First-principles data

| formula | symmetry | system | functional | remark | result | experiment |
|---|---|---|---|---|---|---|
| HfLaSbO₆ | P312 | -0.5% biaxial strain in the (11-20) plane | r2SCAN meta-GGA | - | energy at which optical absorption first reaches 10 per micrometre 5.014 eV; reflectivity R(λ = 589 nm) 10.96 %; refractive index at a wavelength of 589 nm 1.990; imaginary part of the refractive index at 589 nm 0.000; refractive index at a wavelength of 193 nm 2.322; imaginary part of the refractive index at 193 nm 0.472 | - |
| Zn₃MgSeTe₃ | R3m | - | PET-MAD-S 1.6+D3(BJ) (machine-learned potential) | without LO-TO splitting | highest phonon wavenumber at q = 0 (without LO–TO splitting) 290 cm⁻¹ | - |
| Ti2NbCo8Al | Fmmm | +1% biaxial strain in the (001) plane | PET-OMAD-S (machine-learned potential) | - | E(ε) − E(0) 2.246 meV atom⁻¹; mean in-plane stress σ_∥ (positive = tensile) 3.089 GPa | - |
| Ga2S3 | Cm | - | HSE06 hybrid DFT | - | volume per atom 24.3 Å³/atom | Ga2S3 (Cc): volume = 21.34 Å³/atom (294 K, diffraction) |
| Fe3CoMn2 | C2/m | +1.6% biaxial strain in the (001) plane, other dimensions held | DFT (PBEsol) | doubtful | average nearest-neighbor distance ⟨d_NN⟩ 2.439 Å; minimum first-shell coordination distance d_min of Fe 2.443 Å; maximum first-shell bond length around iron 2.514 Å | - |
| C₄H₅N₃O₂ | P1 | at 1 GPa | r2SCAN+D3(BJ) | - | maximum first-shell bond length around nitrogen 1.454 Å; relative volume change -5.566 % | - |
| VTiZrHfS₈ | P2/m | - | r2SCAN+rVV10 | - | net magnetic moment μ 0.08 Bohr magnetons per atom | - |
| Ge₆SnSi₃C₆ | Pm | +2% biaxial strain in the (001) plane | DFT (PBEsol) | doubtful: the gap is so narrow that the bands may be inverted | m_e* 0.43 m_e | - |
| Sr2V2O7 | Cmcm | - | r2SCAN meta-GGA | - | E_f -2.94 eV atom⁻¹ | - |
| Cu₄CoW | F-43m | - | rMS-RPBEl | - | DOS near E_F (about ±0.2 eV) 0.367 states/eV per atom; spin polarization P close to the Fermi level 12.17 %; maximum site-projected spin moment 1.473 μ_B | - |
| Mn₂YB₆ | Immm | - | BLYP | - | net magnetic moment μ 0.19 Bohr magnetons per atom | - |
| MoNb₂Ta₂P₅ | P-6m2 | P-6m2 order with 20% unlike pairs | DFT (PBEsol) | - | volume per atom 15.3 Å³/atom | - |
| GaKBr₆ | P1 | on the lattice of RbGaBr6 | r2SCAN meta-GGA | doubtful | m_e* 2.18 m_e | - |
| Bi₂Pb₂S₇ | Imma | - | GAM | doubtful | DOS near E_F (about ±0.4 eV) 0.288 states/eV per atom | - |
| Sc₄BaO₇ | Pmn2₁ | on the lattice of BaGa4O7 | PBE0 | - | calculated E_gap 6.32 eV | - |
| AgAu3Sn | C2/c | - | DFT-LDA | doubtful: it includes the strain energy of another functional's geometry | E_f -0.08 eV atom⁻¹ | - |
| Na₃Ba₃Sb₂Bi | P-62m | - | DFT (PBEsol) | - | single-crystal elastic constant C33 57.95 GPa; single-crystal elastic constant C44 23.78 GPa; Poisson's ratio ν_H in the Hill approximation 0.220; polycrystalline P-wave velocity 3.288 km s⁻¹; shear sound speed (polycrystalline) 1.970 km s⁻¹; elastic Debye temperature θ_D 199.0 K | - |
| Cu₃Ag₂Ru | P3m1 | - | r2SCAN meta-GGA | - | net magnetic moment μ 0.19 Bohr magnetons per atom | - |
| SnAg₄La₅ | P4/mmm | - | DFT-LDA | - | DOS near E_F (about ±0.2 eV) 1.087 states/eV per atom | - |
| Ta₃TiB₄ | Pmm2 | - | MS1 | - | DOS near E_F (about ±0.2 eV) 0.241 states/eV per atom | - |
| TiGaF6 | R-3 | - | DFT (PBEsol) | - | wavenumber of the lowest-lying optical phonon at the Brillouin zone centre (negative if imaginary) 97.65 cm⁻¹ | - |
| Ni₂Se₃ | R-3m | on the lattice of Pd2Se3 | TM | - | DOS near E_F (about ±0.2 eV) 0.722 states/eV per atom | - |
| ordered Al₀.₈Ga₀.₂Sb | I-4 | - | DFT (PBEsol) | - | single-crystal elastic constant C13 39.93 GPa; single-crystal elastic constant C33 80.57 GPa; single-crystal elastic constant C44 37.23 GPa; Poisson's ratio ν_H in the Hill approximation 0.269; Vickers hardness (empirical model) 4.410 GPa; polycrystalline P-wave velocity 4.545 km s⁻¹ | - |
| YAgPo₂ | P4/mmm | - | DFT (PBEsol) | - | DOS near E_F (about ±0.4 eV) 0.324 states/eV per atom; configurational energy (R-3m ordering taken as zero) 45.48 meV atom⁻¹ | - |